First-principles data

Calculations on gold at the platinum position (next to 8 Pt and 4 Zn) in Pt5Pd2Zn [No. 139] (1 in 25) with r²SCAN yield an a of 3.902 Å, a unit-cell edge length c of 15.72 Å, a doped-site bond distance d_avg, averaged over the 12 nearest neighbours of 2.766 Å and a change in cell volume per atom of 0.384 %. With HSE06, we obtain for phosphorus at the sulfur position in BaIn2S2Se2 [No. 66] (1 in 8) an a of 6.729 Å, a lattice parameter b of 11.35 Å, a unit-cell edge length c of 11.20 Å, a doped-site bond distance d_avg, averaged over the 2 nearest neighbours of 2.545 Å and a change in cell volume per atom of 0.296 %. Experimentally, La3Ga5SnO14 (P321) has a = 8.251, c = 5.146 Å (structure refinement). With HSE06, we obtain for langasite-type La3Ga5SnO14 an a of 8.281 Å, a unit-cell edge length c of 5.164 Å, a mass per unit volume of 6.000 g/cm³, a mean NN distance of 1.925 Å and an average distance from Ga to its 4 nearest neighbors of 1.849 Å. With r²SCAN, we obtain for titanium at the gallium position (site 3 of 3) in Ga3AlNAs3 [No. 25] (1 in 12) an a of 3.791 Å, a lattice parameter b of 3.871 Å, a unit-cell edge length c of 10.38 Å, a doped-site bond distance d_avg, averaged over the 4 nearest neighbours of 2.324 Å and a change in cell volume per atom of -0.415 %. Calculations on silver at the manganese position (next to 4 Al and 4 Mn) in Mn2CoAl [No. 216] (6.25% Ag) with r²SCAN yield an a of 5.936 Å, a doped-site bond distance d_avg, averaged over the 8 nearest neighbours of 2.604 Å and a change in cell volume per atom of 1.485 %. Calculations on rhodium at the magnesium position in cubic Mg2Ge (3.12% Rh) with r²SCAN yield an a of 6.346 Å, a doped-site bond distance d_avg, averaged over the 4 nearest neighbours of 2.683 Å and a change in cell volume per atom of -0.987 %. Calculations on Y5Cu4Al [No. 123] with r²SCAN yield an a of 3.480 Å, a unit-cell edge length c of 17.61 Å, a mass per unit volume of 5.652 g/cm³, a mean NN distance of 3.008 Å and a shortest interatomic distance d_min of 2.987 Å. In experiments on OsBiSe (P21/c), the density is 12.54 g/cm³ (arsenopyrite type, 298 K, X-ray density). Calculations on OsBiSe [No. 14] with r²SCAN yield an a of 6.573 Å, a lattice parameter b of 6.452 Å, a unit-cell edge length c of 6.585 Å, a mass per unit volume of 12.37 g/cm³, a mean NN distance of 2.545 Å and a conventional unit cell angle β of 113.2 deg.